| crystal | symmetry | case | functional | remark | result | observed |
|---|---|---|---|---|---|---|
| Ca2SnGe2 | P4/mbm | neutral Sn-on-Ca antisite, 30-atom cell, from the pure elements | DFT-PBEsol | - | energy of formation 2.07 eV | - |
| (001) CoNiGeSi surface | P21/m, #11 | film 17.5 angstroms in thickness | PET-OMat-S (machine-learned potential) | - | E_surf 1.51 J/m2 | - |
| Mg2CdZnS4 | R3m, #160 | substitutional antimony impurity at the sulfur site (Sb_S) (next to 1 Mg and 3 Zn), 1 out of 16 | HSEsol | doubtful | calculated largest eigenvalue gap in the neighborhood of the Fermi level 1.321 eV; cell spin magnetic moment 0.998 Bohr magnetons; maximum local spin moment 0.304 Bohr magnetons | - |
| MoAs | I41md | under +0.5% of biaxial strain in the (001) plane | DFT-r2SCAN | - | DOS near EF (about ±0.4 eV) 0.621 states/eV per atom | - |
| Hf2TaGe4Si2 | C222, #21 | - | rev-vdW-DF2 | - | DOS near EF (about ±0.4 eV) 0.297 states/eV per atom; mixing energy relative to Ta3Ge4Si2 and Hf3Ge4Si2 in the C222 structure -10.02 meV/atom | - |
| iridium(III) bromide (IrBr3) | C2/m, #12 | - | HSE06@PBE | - | calculated Eg^dir 2.798 eV | - |
| niobium disulfide (NbS2) | - | 2D form | PET-OMat-S (machine-learned potential) | - | maximum zone-centre vibrational frequency of the computational cell 372.7 cm^-1 | - |
| In2BrCl | Pm, #6 | - | DFT-r2SCAN | - | density 4.602 g/cm3; mean distance to the closest neighbouring atom 2.891 Å; average nearest-neighbor distance around Br (CN = 5) 3.167 Å; average nearest-neighbor distance around Cl (CN = 5) 3.159 Å | - |
| CrTaN2 | Cm, #8 | - | DFT-PBEsol | not the ground state | calculated E_gap 0.00 eV | - |
| magnesium metasilicate (MgSiO3) | C2/m, #12 | (100) facet, film 12.6 angstroms in thickness | DFT-PBE | - | electron affinity 3.20 eV | - |
| magnesium germanium nitride (MgGeN2) | R-3m, #166 | substitutional carbon impurity at the nitrogen site (C_N), 1 out of 14 | DFT-HSE06 | - | calculated largest eigenvalue gap in the neighborhood of the Fermi level 2.164 eV; cell spin magnetic moment 1 Bohr magnetons; maximum local spin moment 0.360 Bohr magnetons | MgGeN2 (Pna21): band gap 4.28 eV (film, optical transmittance) |
| InGa3AlN5 | Cm, #8 | neutral aluminum self-interstitial (Al_i), vs. pure elements, 30 atoms/cell | MACE-MPA-0 (machine-learned potential) | - | energy of formation 3.29 eV | - |